Calculated properties

[LDA] Fe6Co3SiGe2 (space group C2/m, #12): magnetic moment = 1.28 μB/atom
[r2SCAN] SrSi4O9 (space group P-6c2, #188): hole mass (harmonic mean over directions) = 2.001 m_e, highest zone-centre vibration of the computed cell = 1180 cm⁻¹
[PBEsol] K2H6SiO6 (space group R-3, #148): theoretical band gap = 5.07 eV
[N12] LiCd2InTe2Se2 (space group Fmm2, #42): longitudinal speed of sound in a polycrystal = 3.201 km/s, transverse speed of sound in a polycrystal = 1.654 km/s, elastic Debye temperature = 176.8 K
[HSE06] HfV2Al2In2 (space group Imm2): bulk modulus = 128 GPa
[r2SCAN] scandium orthoaluminate (space group R-3c, #167): electron effective mass = 2.24 m_e
[SevenNet-0 (machine-learned potential)] PtZnAg2 (space group P-6m2): elastic constant C44 = 18.30 GPa, Poisson's ratio (Hill average) = 0.403, longitudinal speed of sound in a polycrystal = 3.565 km/s, transverse speed of sound in a polycrystal = 1.439 km/s, elastic Debye temperature = 190.7 K
[r2SCAN+D3(BJ)-ATM] Mg2ZrTiO6 (space group C2/m) (remark: doubtful): electron effective mass = 1.00 m_e
[PBEsol] CsRbCa2Sb2 (space group P4mm, #99): theoretical smallest direct gap = 1.602 eV
[Vashishta (force field)] indium monophosphide, +0.8% uniaxial strain along [110]: energy relative to the unstrained cell = 0.418 meV/atom, uniaxial stress, positive in tension = 0.660 GPa
[r2SCAN] SrCaMgN6C6O6 (space group R3, #146): density = 3.096 g/cm³, mean distance to the nearest neighbour = 1.471 Å, lattice constant a = 6.734 Å, lattice constant c = 16.55 Å, mean distance from Ca to its 9 nearest neighbours = 2.669 Å, mean distance from Sr to its 9 nearest neighbours = 2.710 Å
[LDA] WMoRuNi (space group Pmm2, #25): density of states within about 0.2 eV of the Fermi level = 0.913 states/eV per atom, mean Fermi velocity = 3.574 10⁵ m/s
[WC] NbNiCo4 (space group F-43m, #216), on the lattice of NbRhCo4: magnetic moment = 0.70 μB/atom
[BEEF-vdW] Mo2GeSi3 (space group P4/mmm, #123): formation energy = -0.35 eV/atom
[MS1] HgPbS2 (space group P-4m2): volume = 30.9 Å³/atom
[LDA] CaHg3F8 (space group Pm-3m): formation energy = -2.42 eV/atom
[HSEsol] B2 nickel monoaluminide (space group Pm-3m, #221), +6.75% shear strain between [001] and [110] (remark: without LO-TO splitting): highest zone-center phonon = 349 cm-1
[r2SCAN] PbCdSn2Se4 (space group P2/m, #10), -0.8% biaxial strain in the (001) plane (remark: without LO-TO splitting): highest zone-center phonon = 155 cm-1
[r2SCAN] Cd2Be2S3Se (space group R3m, #160), -0.5% uniaxial strain along [1-100]: volume = 20.3 Å³/atom
[RS-DDH] Li3VTe4 (space group P-43m, #215): theoretical band gap = 2.45 eV
[r2SCAN] Ga5N4As (space group Imm2, #44): theoretical band gap = 0.00 eV
[HSE06] Mg2Zn3S3Te2 (space group R3m): lowest optical phonon at the zone centre (negative if imaginary) = 30.04 cm⁻¹
[SCAN+rVV10] TaNi6Cu (space group P-6m2, #187): volume = 11.1 Å³/atom
[r2SCAN+SOC] L12 Mn3Ge (space group Pm-3m, #221): magnetic moment = 2.35 μB/atom [observed: Mn3Ge (D0_22, I4/mmm): saturation moment per atom = 0.23 μB (298 K, composition Mn3.4Ge)]
[HSE06] zinc-blende GaP (space group F-43m): theoretical band gap = 2.28 eV [observed: band gap = 2.24 eV (p-type)]
[M06-SX] rubidium calcium hydride (space group Pm-3m, #221): theoretical band gap = 4.93 eV
[r2SCAN] BaAuSiGe2 (space group I4mm, #107): resistivity times mean free path, ρλ (along c) = 54.72 10⁻¹⁶ Ω m²
[B3LYP] AgCuIn2Te4 (space group I-42m, #121), +2% biaxial strain in the (001) plane: theoretical band gap = 0.79 eV
[PET-OMat-S (machine-learned potential)] Ti2VC3 (space group P4/mmm, #123): formation energy = -0.74 eV/atom
[LDA] VTaP2 (space group Pmc21, #26): volume = 14.1 Å³/atom
[HSE06] platinum monoboride (space group I41/amd, #141): volume = 10.8 Å³/atom [observed: PtB (P63/mmc): volume = 9.91 Å³/atom (diffraction)]
[r2SCAN] MgYCu3Ag (space group R3m): density = 6.891 g/cm³, mean distance to the nearest neighbour = 2.717 Å, lattice constant a = 5.143 Å, lattice constant c = 12.99 Å, mean distance from the Y site to its 16 nearest neighbours = 3.083 Å